Simulation summary

DFT (r2SCAN) predicts that BeB2C2 (space group P63/mmc) has a V/N of 7.8 Å^3/atom.

DFT (r2SCAN) predicts that a (0 0 1) slab of GaInV$_6$ (space group P4/mmm) has a specific surface energy of 2.26 J/m2.

When CrS3Sb (Pnma) is measured, the band gap is 0.9 eV (resistivity against temperature). r²SCAN+rVV10 gives CrS$_3$Sb (space group R$\bar{3}$) a calculated band gap of 0.72 eV.

In the lab, CaGeO3 (P-1) shows a formation enthalpy of -1285.3 kJ/mol (triclinic, 298 K). DFT (r2SCAN) gives CaGeO3 wollastonite (space group P-1) an enthalpy of formation of -2.52 eV/atom.

r²SCAN+rVV10 predicts that GeAs2Se5 (space group P21/c) has an enthalpy of formation of -0.18 eV/atom.

DFT (r2SCAN) gives a (0 1 0) slab of GaMg$_3$N$_3$ (space group Cc) a specific surface energy of 0.95 J/m2.

DFT (r2SCAN) gives CsFeH$_7$Mg (space group C2) a density of 3.05 g/cm^3, a formation energy ΔE$_{cp}$ relative to the most competing phases of 32 meV per atom and a cohesive energy of 2.54 eV/atom.

hybrid DFT (HSE06) predicts that B$_3$BiO$_6$ (space group C2) (temperature: 300) has a c-axis lattice thermal conductivity at 300 K from the Boltzmann transport equation with HSE06 of 2.59 W/m·K.

DFT (r2SCAN) predicts that Mn$_3$V (space group Immm) has a shear modulus μ of 46 GPa and a Young's modulus E of 119 GPa.

DFT (r2SCAN) predicts that Co7H (space group R-3m) has an enthalpy of formation of 0.03 eV/atom.

DFT (PBEsol) predicts that Cr3S4-type Co$_3$Se$_4$ has a K$_0$ of 117 GPa.

DFT (r2SCAN) gives CrO$_6$RuSr$_2$ (space group P6$_3$mc) a maximum on-site magnetic moment of 2.00 μ_B and a magnetic polarization J of 0.00 T.